Computed values

| formula | space group | method | result | lab value |
|---|---|---|---|---|
| rhombohedral Nb₂Sr₃O₈ | No. 166 | r2SCAN meta-GGA | formation energy per atom -3.1 eV per atom | - |
| tetragonal Au₂Ba₃O₆ | No. 139 | MACE-MPA-0 (machine-learned potential) | arithmetic mean of the Voigt and Reuss shear moduli 27.01 GPa; Hill-averaged Young's modulus 72.81 GPa; elastic stiffness coefficient c11 126.4 GPa; elastic stiffness coefficient c12 73.89 GPa; elastic stiffness coefficient c13 58.89 GPa; elastic stiffness coefficient c33 94.88 GPa | - |
| bcc Zr | - | r2SCAN meta-GGA | atomic volume 23 Å³ per atom | volume = 23.72 Å³/atom (diffraction) |
| hexagonal SiC | No. 194 | PBE+D3(BJ) | CBM effective mass 0.42 m₀ | SiC (phase not stated): electron mass = 0.6 m_e |